First-principles data

When orthorhombic SnWO5 (tin tungsten oxide) (Amm2) (+2% biaxial strain parallel to (010)) is calculated with r2SCAN, the V/N is 14.3 Å3/atom.
When orthorhombic MoMnO4 (molybdenum manganese oxide) (Cmmm) is calculated with PBEsol, the V/N is 10.0 Å3/atom. As measured, MoMnO4 (C2/m) has a volume of 14.23 Å³/atom (diffraction).
When Ba3SnTi2O9 (P4/mmm) (at 15 GPa) is calculated with rigid-ion Morse (force field), the V/N is 12.2 Å3/atom.
We ran LAK on orthorhombic Zr3GeO8 (Pmmm) (+3% uniaxial strain parallel to [010]) and found that its V/N is 12.6 Å3/atom. When unstrained Zr3GeO8 (I-42m) is measured, the volume is 10.91 Å³/atom (diffraction).